* ordered Al<sub>0.25</sub>In<sub>0.75</sub>P (P-43m): HSE06@PBE calculated smallest direct gap 2.029 eV; vs lab value: Al0.25In0.75P (alloy, P63mc): band gap 2.05 eV (nanostructure, 300 K, cathodoluminescence)
* CdHgSSe (R3m): HSE06 hybrid DFT calculated smallest direct gap 0.770 eV
* wolframite-type scandium tantalate, [001] axis strained uniaxially by +3%: HSE06 hybrid DFT calculated smallest direct gap 5.585 eV
* BaSr<sub>3</sub>Si<sub>4</sub>N<sub>8</sub> (Cm), +3% biaxial strain parallel to (001), zero out-of-plane strain: revPBE+D3(BJ) calculated smallest direct gap 2.773 eV
* Cd3ZnTe2Se2 (Cmm2): DFT-LDA calculated smallest direct gap 0.448 eV
* Mg<sub>4</sub>Cd<sub>4</sub>S<sub>5</sub>Se<sub>3</sub> (R3m), fixed Mg<sub>4</sub>Zn<sub>4</sub>S<sub>5</sub>Se<sub>3</sub> cell: DFT (PBE) calculated smallest direct gap 1.175 eV
* orthorhombic perovskite barium plumbate: HSE06@PBE calculated smallest direct gap 0.502 eV
* CsTlF<sub>3</sub> (Fm-3m), +2% equibiaxial strain in (001): HSE06@PBE calculated smallest direct gap 3.485 eV